{"formula": "BaAsO3", "sg": "Fm-3m", "xc": "hybrid DFT (HSE06)", "mean atomic volume [Å^3/atom]": 13}
{"formula": "NbSi2C3", "sg": "P3m1", "case": "P = 6 GPa", "xc": "DFT (PBEsol)", "mean atomic volume [Å^3/atom]": 11}
{"formula": "Sn4Pb", "sg": "P-3m1", "xc": "WC", "mean atomic volume [Å^3/atom]": 28}
{"formula": "TiB12", "sg": "Fm-3m", "xc": "DFT (PBEsol)", "mean atomic volume [Å^3/atom]": 8}
{"formula": "zinc-blende InSb", "case": "-0.8% equibiaxial strain in (110)", "xc": "DFT (PBEsol)", "mean atomic volume [Å^3/atom]": 34, "experiment": "unstrained InSb (F-43m): volume = 33.85 Å³/atom (diffraction)"}
{"formula": "Y2SnTe4", "sg": "P1", "case": "P1 ordering", "xc": "DFT (r2SCAN)", "mean atomic volume [Å^3/atom]": 36}
{"formula": "Ba2BiI", "sg": "R-3m", "xc": "DFT (PBEsol)", "mean atomic volume [Å^3/atom]": 45}
{"formula": "Ba3Sc2ZrO9", "sg": "P-3m1", "xc": "MACE-MPA-0 (machine-learned potential)", "mean atomic volume [Å^3/atom]": 15}
{"formula": "HgTe", "sg": "F-43m", "xc": "PET-OMat-S+D3(BJ) (machine-learned potential)", "mean atomic volume [Å^3/atom]": 35, "experiment": "volume = 33.85 Å³/atom (diffraction)"}
{"formula": "SiO2", "sg": "I-42d", "case": "at 6 GPa", "xc": "hybrid DFT (HSE06)", "mean atomic volume [Å^3/atom]": 13, "experiment": "SiO2 (P3221) at ambient pressure: volume = 12.56 Å³/atom (diffraction)"}
{"formula": "Sr3Fe2O4Br2", "sg": "I4/mmm", "xc": "DFT (PBEsol)", "mean atomic volume [Å^3/atom]": 17}
{"formula": "alpha-CW2", "sg": "P-3m1", "xc": "AM05", "mean atomic volume [Å^3/atom]": 12}